{"compound": "MgLaSi", "space_group": "I4_1md", "method": "r²SCAN", "volume [Å³ per atom]": 26}
{"compound": "Sn", "space_group": "I4/mmm", "method": "r²SCAN", "volume [Å³ per atom]": 37, "lab value": "Sn (I41/amd): volume = 27.05 Å³/atom (diffraction)"}
{"compound": "Ba2N2H4S", "space_group": "C2/m", "method": "r²SCAN", "theoretical least direct gap [eV]": 3.03}
{"compound": "LaNa2IO6", "space_group": "R-3", "method": "r2SCAN+rVV10", "net magnetic moment [μB per atom]": 0.0}
{"compound": "ScBiSe3", "space_group": "Pnma", "method": "HSE06", "theoretical band gap [eV]": 1.7}
{"compound": "Ho5O5BrCl4", "space_group": "P4/ncc", "method": "HSE06", "remark": "4f levels left out", "theoretical least direct gap [eV]": 6.14}
{"compound": "VLuO3 perovskite", "system": "element: V", "method": "PBEsol+U+V", "mean U by linear response [eV]": 5.93, "mean V to the ligands by linear response [eV]": 0.88, "d share of the valence-band top by PBEsol+U+V [%]": 49}
{"compound": "ferroelectric orthorhombic HfO2", "method": "r2SCANh", "volume [Å³ per atom]": 11, "lab value": "HfO2 (P21/c): volume = 11.53 Å³/atom (diffraction)"}
{"compound": "MgBr2O6", "space_group": "P2_1/c", "method": "r²SCAN", "density [g/cm³]": 3.24, "energy above competing phases [meV/atom]": 189, "cohesive energy [eV/atom]": 2.87}
{"compound": "Mg7CaTe16O40", "space_group": "P222", "method": "HSEsol", "volume [Å³ per atom]": 15}
{"compound": "AgMgSb", "space_group": "P-1", "method": "r²SCAN", "formation energy [eV per atom]": -0.2}
{"compound": "Mn2Pb15Se3", "space_group": "R-3m", "method": "r2SCAN+rVV10", "remark": "the magnetic order is undecided", "largest atomic moment [μB]": 3.98, "magnetisation [T]": 0.00, "size of the spin polarisation at Fermi level [%]": 0.0, "lead of parallel spins over the best other order [meV per magnetic atom]": -3}
{"compound": "WNiO4", "space_group": "I4_1md", "method": "r2SCAN+U", "remark": "the magnetic order is undecided", "largest atomic moment [μB]": 1.69, "magnetisation [T]": 0.36, "lead of parallel spins over the best other order [meV per magnetic atom]": 0.4, "lab value": "WNiO4 (P2/c): ordered moment = 2.25 μB (for Ni, by neutron diffraction, on a single crystal)"}
{"compound": "PdMn2Ge", "space_group": "P4/mmm", "method": "r²SCAN", "largest atomic moment [μB]": 3.91, "magnetisation [T]": 0.00, "size of the spin polarisation at Fermi level [%]": 0.0, "lead of parallel spins over the best other order [meV per magnetic atom]": -34}
{"compound": "SmTlS2", "space_group": "R-3m", "method": "r2SCAN+rVV10", "remark": "4f levels left out", "theoretical band gap [eV]": 1.8}
{"compound": "WK3O3F3", "space_group": "I4mm", "method": "r2SCAN+rVV10", "net magnetic moment [μB per atom]": 0.0}